Experimentally, FeCo (Pm-3m) has a saturation moment per atom of 2.35 μB (CuZn type, 0 K, ordered state). B2 FeCo was studied in DFT-PBEsol, where its magnetic moment equals 2.23 μB per atom.

Ti3VO8 (space group P-4m2) (at 5 GPa) was studied in RPBE, where its magnetic moment equals 0.08 μB per atom.

Within optB88-vdW, ZrVS2Te2 (space group P-6m2) (cell parameters taken from WZrS2Te2) is found to have a magnetic moment of 0.11 μB per atom.

Within DFT-PBEsol, lithium manganese rhodium oxide (Li7Mn4RhO12) (space group C2) is found to have a magnetic moment of 0.58 μB per atom.

Within PBE+U, rubidium potassium chromium oxide (Rb2KCrO3) (space group P2_1/c) is found to have a magnetic moment of 0.00 μB per atom.

Within DFT-PBEsol, niobium titanium vanadium oxide (Nb2TiVO8) (space group Pmmm) ((001) biaxial strain, ε = -1.5%) is found to have a magnetic moment of 0.15 μB per atom.

Within DFT-PBE, scandium iron germanide (Sc3Fe4Ge4) (space group Immm) is found to have a magnetic moment of 0.00 μB per atom.

Measurements on NiFe (alloy, Fm-3m) find a saturation moment per atom of 1.64 μB (magnetic induction). Within DFT-PBE, NiFe (space group P4/mmm) is found to have a magnetic moment of 1.47 μB per atom.

In experiments on Fe (Im-3m), the saturation moment per atom is 2.22 μB (magnetization). Within DFT-r2SCAN, α-elemental iron is found to have a magnetic moment of 2.63 μB per atom.

tantalum tungsten rhenium selenide (TaW2ReSe8) (space group Pmm2) (under uniaxial strain of +1.6% in the [001] direction, other dimensions fixed) was studied in DFT-PBE, where its magnetic moment equals 0.00 μB per atom.

Within DFT-PBE, MnFe2Ni intermetallic (space group Pmmm) (remark: doubtful) is found to have a magnetic moment of 0.60 μB per atom.

Within DFT-PBE, K5Mn2Tl11 intermetallic (space group Amm2) is found to have a magnetic moment of 0.42 μB per atom.

Within DFT-PBE, Ti4CoNiCu2 intermetallic (space group P4mm) ((110) biaxial strain, ε = +1.2%) is found to have a magnetic moment of 0.15 μB per atom.

Within DFT-PBEsol, ThFe4Al8 (space group I4/mmm) is found to have a magnetic moment of 0.39 μB per atom.

Within DFT-PBEsol, W2Rh3Co3 intermetallic (space group Amm2) is found to have a magnetic moment of 0.19 μB per atom.

Ca2AsVO6 (space group Cmc2_1) was studied in DFT-r2SCAN, where its magnetic moment equals 0.00 μB per atom.